{"compound": "tantalum niobium selenide TaNbSe8", "space_group": "P422, no. 89", "method": "MACE-MPA-0 (machine-learned potential)", "bulk elastic modulus [GPa]": 51}
{"compound": "rutile SnO2", "space_group": "P42/mnm", "method": "AM05", "bulk elastic modulus [GPa]": 186, "experiment": "bulk modulus 212.3 GPa (rutile)"}
{"compound": "CdZnS2", "space_group": "P3m1", "method": "PET-OMAD-S (machine-learned potential)", "bulk elastic modulus [GPa]": 66}
{"compound": "NaCl-type AlAs", "method": "MACE-MPA-0 (machine-learned potential)", "bulk elastic modulus [GPa]": 82, "experiment": "AlAs (F-43m): bulk modulus 78.1 GPa"}
{"compound": "Nb4AsP3", "space_group": "Pmm2", "method": "PET-OMat-S (machine-learned potential)", "bulk elastic modulus [GPa]": 176}
{"compound": "Ta-Al compound Ta2Al3", "space_group": "P4/m, no. 83", "method": "PBEsol", "bulk elastic modulus [GPa]": 154}
{"compound": "barium titanium zirconium oxide Ba2TiZrO6", "space_group": "P4/mmm, no. 123", "system": "lattice fixed to that of Ba2HfZrO6", "method": "r2SCAN", "bulk elastic modulus [GPa]": 127}
{"compound": "TaWCSi", "space_group": "C2/m", "method": "MACE-MPA-0 (machine-learned potential)", "bulk elastic modulus [GPa]": 258}
{"compound": "Cs2AgYCl6", "space_group": "P4/mmm", "method": "PET-MAD-S 1.6 (machine-learned potential)", "bulk elastic modulus [GPa]": 22}
{"compound": "omeiite (As2Os)", "method": "WC", "bulk elastic modulus [GPa]": 183}
{"compound": "Hg2ZnTe3", "space_group": "I-4m2", "method": "PBE", "bulk elastic modulus [GPa]": 38}
{"compound": "CoLiOSe", "space_group": "R3m, no. 160", "method": "PBEsol", "bulk elastic modulus [GPa]": 53}
{"compound": "GaAs", "space_group": "R-3m", "system": "on the lattice of GaP", "method": "PBE", "bulk elastic modulus [GPa]": 101, "experiment": "unstrained GaAs (F-43m): bulk modulus 74.8 GPa"}
{"compound": "aluminum phosphide AlP", "space_group": "P6_3mc, no. 186", "system": "lattice fixed to that of AlAs", "method": "PET-OMAD-S (machine-learned potential)", "bulk elastic modulus [GPa]": 51, "experiment": "unstrained AlP (F-43m): bulk modulus 95 GPa"}
{"compound": "calcium iron oxide CaFeO2", "space_group": "P4/mmm, no. 123", "system": "lattice fixed to that of CaCuO2", "method": "PBEsol", "bulk elastic modulus [GPa]": 118}
{"compound": "tantalum carbide TaC", "space_group": "Fm-3m, no. 225", "system": "lattice fixed to that of VC", "method": "PBEsol", "bulk elastic modulus [GPa]": 795, "experiment": "unstrained TaC (rock salt, Fm-3m): bulk modulus 283 GPa (single crystal, from measured single-crystal elastic constants)"}
{"compound": "MoSeTe", "space_group": "P63mc", "method": "MACE-MPA-0+D3(BJ) (machine-learned potential)", "bulk elastic modulus [GPa]": 49}
{"compound": "tungsten aluminum nitride W2AlN3", "space_group": "P3m1, no. 156", "method": "PET-OMAD-S (machine-learned potential)", "bulk elastic modulus [GPa]": 255}
{"compound": "Br3Cl3La2", "space_group": "P-6, no. 174", "method": "PET-MAD-S 1.6 (machine-learned potential)", "bulk elastic modulus [GPa]": 33}
{"compound": "CoRu2Ni", "space_group": "Cm", "method": "SevenNet-l3i5 (machine-learned potential)", "bulk elastic modulus [GPa]": 226}
{"compound": "Au-Bi compound Au2Bi", "space_group": "Fd-3m, no. 227", "method": "PBE", "bulk elastic modulus [GPa]": 103}
{"compound": "In2GaAlSe6", "space_group": "P-6m2", "method": "PBEsol+D3", "bulk elastic modulus [GPa]": 67}
{"compound": "Na-Pb compound NaPb", "space_group": "Pm-3m, no. 221", "method": "PBEsol", "bulk elastic modulus [GPa]": 27}
{"compound": "Al4Sb3As", "space_group": "Amm2", "method": "PET-OMAD-S (machine-learned potential)", "bulk elastic modulus [GPa]": 53}
{"compound": "scandium indium nitride Sc2InN3", "space_group": "P-3m1, no. 164", "method": "PBEsol", "bulk elastic modulus [GPa]": 202}
{"compound": "NbWS4", "space_group": "P-6m2", "method": "GFN1-xTB (tight binding)", "bulk elastic modulus [GPa]": 57}
{"compound": "wurtzite CdO", "space_group": "P63mc", "method": "r2SCAN", "bulk elastic modulus [GPa]": 101, "experiment": "CdO (Fm-3m): bulk modulus 150 GPa (powder, high-pressure X-ray diffraction)"}
{"compound": "indium gallium telluride InGa3Te4", "space_group": "P3m1, no. 156", "method": "PET-MAD-S 1.6+D3(BJ) (machine-learned potential)", "bulk elastic modulus [GPa]": 29}
{"compound": "niobium aluminum nitride Nb4AlN5", "space_group": "C2/m, no. 12", "method": "PET-OMat-S (machine-learned potential)", "bulk elastic modulus [GPa]": 256}
{"compound": "C5Si4Sn", "space_group": "P3m1, no. 156", "method": "PBE", "bulk elastic modulus [GPa]": 188}
{"compound": "gallium aluminum arsenide Ga2AlAs3", "space_group": "I-4m2, no. 119", "method": "PBE", "bulk elastic modulus [GPa]": 64}
{"compound": "Ge2PbSi", "space_group": "P3m1, no. 156", "method": "MACE-MPA-0 (machine-learned potential)", "bulk elastic modulus [GPa]": 51}